TbPtSi (Pnma): theory against experiment

Volume
- calculated, DFT (PBE): 18.96 Å³/atom
- calculated, DFT (r2SCAN): 18.71 Å³/atom
- expt.: 18.48 Å³/atom (diffraction)